DFT results

[DFT (PBEsol)] Ga3AlSb2PN (Pm): density of states N(E) averaged over approximately E_F ± 0.4 eV = 0.132 states/eV per atom, G_VRH = 36.77 GPa, Hill Young's modulus E_H = 94.28 GPa, max. Γ phonon freq. (computed cell) = 498.9 cm-1, Ga3AlSb3N–Ga3AlP3N mixing energy (Pmm2 endmembers as reference) = 6.985 meV/atom, Poisson's ratio (Hill) = 0.282
[r²SCAN+SOC] Li2La4Pd3Pt3 intermetallic (I4/mmm): density of states N(E) averaged over approximately E_F ± 0.4 eV = 0.383 states/eV per atom
[DFT-LDA] Al3GaN2As2 (Cmm2): density of states N(E) averaged over approximately E_F ± 0.4 eV = 0.169 states/eV per atom
[DFT-LDA] Ru2CuPtO8 (Immm): density of states N(E) averaged over approximately E_F ± 0.4 eV = 0.630 states/eV per atom
[r²SCAN+SOC] Pt4Al3GaGe4 (P-43m) (remark: doubtful): density of states N(E) averaged over approximately E_F ± 0.4 eV = 0.275 states/eV per atom
[PBEsol+SOC] Be2Ru intermetallic (P63/mmc): density of states N(E) averaged over approximately E_F ± 0.4 eV = 0.626 states/eV per atom
[HSE06 hybrid DFT] Nb2Ru (P4/mmm): density of states N(E) averaged over approximately E_F ± 0.4 eV = 0.575 states/eV per atom, max. Γ phonon freq. (computed cell) = 277.4 cm-1
[DFT-LDA] PtSe (platinum selenide) (P42/mmc): density of states N(E) averaged over approximately E_F ± 0.4 eV = 0.329 states/eV per atom
[WC] β-Ti3Au: density of states N(E) averaged over approximately E_F ± 0.4 eV = 1.075 states/eV per atom
[DFT-LDA] Au4SnSb (P4mm): density of states N(E) averaged over approximately E_F ± 0.4 eV = 0.334 states/eV per atom
[DFT (PBEsol)] CoWMo6 intermetallic (C2/m) (remark: not the ground state): density of states N(E) averaged over approximately E_F ± 0.4 eV = 0.847 states/eV per atom, near-E_F spin polarization = -10.04 %, G_VRH = 115.6 GPa, Hill Young's modulus E_H = 303.6 GPa, max. Γ phonon freq. (computed cell) = 267.7 cm-1, largest local spin magnetic moment μ_spin = 1.375 Bohr magnetons
[DFT (PBEsol)] Ti2CoRuPt2Al2 (C222): density of states N(E) averaged over approximately E_F ± 0.4 eV = 0.503 states/eV per atom, near-E_F spin polarization = 12.11 %, G_VRH = 75.93 GPa, Hill Young's modulus E_H = 203.4 GPa, max. Γ phonon freq. (computed cell) = 383.8 cm-1, largest local spin magnetic moment μ_spin = 0.636 Bohr magnetons
[r2SCAN meta-GGA] LuFeO3 (R-3c): density of states N(E) averaged over approximately E_F ± 0.4 eV = 0.145 states/eV per atom, near-E_F spin polarization = -20.70 %, largest local spin magnetic moment μ_spin = 4.073 Bohr magnetons; vs experimental value: LuFeO3 (P63cm): ordered moment = 2.84 μB (for Fe, 6 K, neutron diffraction)
[N12] YAlGe (P21/m): density of states N(E) averaged over approximately E_F ± 0.4 eV = 0.295 states/eV per atom
[LDA (VWN)] MgHfPd2 intermetallic (Cmmm): density of states N(E) averaged over approximately E_F ± 0.4 eV = 0.614 states/eV per atom
[HSE06 hybrid DFT] ZrV2O (zirconium vanadium oxide) (Cmmm) (remark: doubtful: it relaxed to a cell whose proportions differ from the given one's by over 8%): density of states N(E) averaged over approximately E_F ± 0.4 eV = 0.404 states/eV per atom, near-E_F spin polarization = -0.16 %, largest local spin magnetic moment μ_spin = 0.642 Bohr magnetons